DFT results

Task: estimate the GLLB-SC result for SbTaCl8 in No. 65.
Answer: calculated smallest direct gap 2.173 eV

Task: estimate the GGA-PBEsol result for ScGa3O6 in No. 8 (+3% biaxial strain parallel to (001), zero out-of-plane strain).
Answer: calculated smallest direct gap 2.170 eV

Task: estimate the GGA-PBE result for SrAl2ZrO6 in No. 123.
Answer: calculated smallest direct gap 2.306 eV

Q: What does WC give for Ga2AlN3 in No. 156 (-0.8% isotropic strain within the (10-10) plane)?
A: The calculated smallest direct gap is 2.496 eV.
Measurements on Ga2AlN3 (alloy, P63mc) find a band gap of 4.09 eV (film, photoluminescence peak).

Task: estimate the PBE0@PBE result for Pb2ZrSnO6 in No. 123.
Answer: calculated smallest direct gap 4.215 eV

Q: What does PBE0@PBE give for W2MoO9 in Cmmm (+1.12% shear strain between [010] and [100])?
A: The calculated smallest direct gap is 3.184 eV.

Q: What does HSE give for ordered In0.5Ga0.5As0.5P0.5 in No. 25?
A: The calculated smallest direct gap is 0.645 eV.

Task: estimate the r²SCAN result for In2GaPAs2 in Imm2 (+1.5% biaxial strain in the (100) plane).
Answer: calculated smallest direct gap 0.223 eV

Task: estimate the PBE+D3(BJ) result for antimony(III) sulfide in No. 166.
Answer: calculated smallest direct gap 0.205 eV
Experiment gives Sb2S3 (Pnma) a smallest direct gap of 1.72 eV (single crystal, direct, optical absorption).

Task: estimate the HSE result for ordered Mg0.5Cd0.5Se0.25Te0.75 in No. 38.
Answer: calculated smallest direct gap 1.942 eV

Q: What does GGA-PBE give for CeOS in F-43m?
A: The calculated smallest direct gap is 0.548 eV.

Q: What does HSE give for ordered Zr0.5Ti0.5O2 in No. 119 (+3% isotropic strain within the (001) plane)?
A: The calculated smallest direct gap is 3.752 eV.
Measurements on unstrained Zr0.5Ti0.5O2 (alloy, Pbcn) find a band gap of 3.65 eV (diffuse reflectance at room temperature).

Task: estimate the PBEsol0 result for Cd5HgSe3Te3 in No. 8.
Answer: calculated smallest direct gap 1.349 eV

Task: estimate the LDA (VWN) result for YGaAlN3 in No. 44 (using the ScGaAlN3 cell parameters).
Answer: calculated smallest direct gap 1.669 eV

Q: What does GW (G₀W₀@PBE) give for Si3GeSn2 in No. 119 (external pressure of 2 GPa)?
A: The calculated smallest direct gap is 0.775 eV.

Q: What does vdW-DF-cx give for ordered In0.5Al0.5N in No. 8?
A: The calculated smallest direct gap is 1.211 eV.
When In0.5Al0.5N (alloy, wurtzite, P63mc) is measured, the optical gap is 2.56 eV (film, sputtered on sapphire, degenerate n-type 10^20-10^21 cm-3, Burstein-Moss shifted).

Task: estimate the LDA result for silver orthothioarsenite in No. 161 (+3% uniaxial deformation along [0001], cell otherwise fixed).
Answer: calculated smallest direct gap 1.400 eV
Measurements on unstrained Ag3AsS3 (R3c) find a smallest direct gap of 2.17 eV (optical absorption).

Task: estimate the GGA-PBEsol result for TaVO5 in No. 11 (external pressure of 20 GPa).
Answer: calculated smallest direct gap 1.851 eV

Q: What does r²SCAN give for ordered Sr0.5Ca0.5TiO3 in No. 123?
A: The calculated smallest direct gap is 2.387 eV.

Q: What does GGA-PBE give for ordered AlP0.5Sb0.5 in No. 160 (under uniaxial strain of -2% in the [0001] direction)?
A: The calculated smallest direct gap is 0.381 eV.

Task: estimate the GFN1-xTB (tight binding) result for titanium(IV) oxide(B) (-1.5% isotropic strain within the (001) plane).
Answer: calculated smallest direct gap 2.137 eV
Experiment gives unstrained TiO2 (anatase, I41/amd) a smallest direct gap of 3.5 eV.

Task: estimate the GGA-PBE result for ordered Zr0.75Hf0.25O2 in No. 123.
Answer: calculated smallest direct gap 3.402 eV

Task: estimate the PBE0 result for Mg2Hf3O8 in No. 186.
Answer: calculated smallest direct gap 6.906 eV

Q: What does GGA-PBEsol give for MgAlLuO4 in No. 107?
A: The calculated smallest direct gap is 1.905 eV.